DFT results

DFT-PBE gives RuTiSr2O6 (P4/mmm) (-3% [100] uniaxial strain) a mean atomic volume of 12 A^3/atom.

DFT-PBEsol predicts that As2Sb2Se3Te3 (C2/m) has a mean atomic volume of 28 A^3/atom.

vdW-DF2 predicts that sphalerite zinc selenide has a mean atomic volume of 25 A^3/atom. Measurements on it find a volume of 22.76 Å³/atom (diffraction).

PET-MAD-S 1.6 (machine-learned potential) predicts that hcp lithium (P63/mmc) has a mean atomic volume of 21 A^3/atom. Experimentally, Li (P63/mmc) has a volume of 21.34 Å³/atom (78 K, diffraction).